## Be4Se3O [P-43m, No. 215], uniaxially strained by -2% along [110]
r2SCAN meta-GGA results
volume: 13.9 Å³ per atom

## Ta-Nb-W-Mo compound TaNb2W2Mo [Cmmm, No. 65]
GAM results
volume: 16.9 Å³ per atom

## Ga4BiSb3 [P-43m]
PET-MAD-S 1.6 (machine-learned potential) results
volume: 29.7 Å³ per atom

## Ti-Mn-Al-Ga compound Ti2Mn2Al3Ga [I4mm, No. 107]
r2SCAN meta-GGA results
remark: doubtful
volume: 14.9 Å³ per atom

## Zr2SnN [R3m]
PET-OMat-S (machine-learned potential) results
volume: 17.4 Å³ per atom

## zirconium hafnium carbide (ZrHf2C2) [Immm, No. 71]
DFT (PBEsol) results
volume: 14.9 Å³ per atom

## 4H-ZnS [P63mc], +1.6% uniaxial strain along [0001]
PET-OMAD-S (machine-learned potential) results
volume: 19.4 Å³ per atom
observed: unstrained ZnS (4-layer polytype, P63mc): volume = 19.81 Å³/atom (diffraction)

## Ru-Al compound Ru7Al [P-6m2, No. 187]
vdW-DF2 results
volume: 14.8 Å³ per atom

## Sc-Al-Sn compound ScAlSn [I4/mmm, No. 139]
r2SCAN meta-GGA results
volume: 21.0 Å³ per atom

## Al4In4NAs7 [R3m, No. 160], pressurized to 3 GPa
DFT (PBEsol) results
volume: 22.7 Å³ per atom

## ordered Mg0.25Cd0.75Te [Amm2, No. 38]
WC results
volume: 34.3 Å³ per atom

## ordered Ge0.2Si0.8 [R-3m, No. 166]
GFN1-xTB (tight binding) results
volume: 22.4 Å³ per atom

## cesium rubidium rhenium oxide (CsRb2ReO4) [I-4, No. 82], (001) biaxial strain, ε = +2.4%
HSE06 hybrid DFT results
volume: 22.8 Å³ per atom

## RbNaCdS2 [I-4m2]
SevenNet-0+D3(BJ) (machine-learned potential) results
volume: 25.8 Å³ per atom

## La2CCl [R-3m]
AM05 results
volume: 22.9 Å³ per atom
observed: volume = 23.54 Å³/atom (diffraction)

## Y-Sc-Pt-Pd compound YSc2Pt6Pd3 [C2/m, No. 12]
PET-OMat-S (machine-learned potential) results
volume: 16.5 Å³ per atom